DFT results

the Co-Ni compound CoNi4 (space group R-3m) was studied in DFT (r2SCAN), where its formation energy per atom equals 0.00 eV/atom.
Within r2SCAN+D3(BJ), Hf4S3Se4Te (space group P3m1) is found to have a formation energy per atom of -1.60 eV/atom.
NiPt (space group P2/m) was studied in DFT (PBEsol), where its formation energy per atom equals -0.06 eV/atom. Measurements on NiPt (P4/mmm) find a formation enthalpy of -19 kJ/mol (298 K, calorimetry).
Ir2Cu2S3O3 (space group Cm) was studied in optPBE-vdW (remark: doubtful: it includes the strain energy of another functional's geometry), where its formation energy per atom equals -0.49 eV/atom.
Within DFT (PBEsol), the Co-Ni-Cu compound CoNiCu3 (space group R3m) is found to have a formation energy per atom of 0.06 eV/atom.
Within r2SCAN+rVV10, RbAgC2 (rubidium silver carbide) (space group P4/mmm) is found to have a formation energy per atom of 0.33 eV/atom.
Ti3MoRu2 (space group P4/mmm) was studied in PET-OMat-S (machine-learned potential), where its formation energy per atom equals -0.52 eV/atom.
Within r2SCAN+rVV10, NaAg3ZrSe3S (space group R3m) is found to have a formation energy per atom of -0.81 eV/atom.
the Sr-Hf-Pt compound SrHfPt (space group P4/nmm) was studied in hybrid DFT (HSE06) (remark: doubtful: it includes the strain energy of another functional's geometry), where its formation energy per atom equals -0.78 eV/atom.
Within DFT-LDA, ZrTi2PdSi4 (zirconium titanium palladium silicide) (space group Pm) (remark: doubtful: it includes the strain energy of another functional's geometry) is found to have a formation energy per atom of -0.68 eV/atom.
the Ta-Ir-Co compound TaIrCo (space group P6_3/mmc) was studied in hybrid DFT (HSE06), where its formation energy per atom equals -0.35 eV/atom.
Within DFT-LDA, Cu2VSe2S2 (space group Cmm2) (remark: doubtful: it includes the strain energy of another functional's geometry) is found to have a formation energy per atom of -0.46 eV/atom.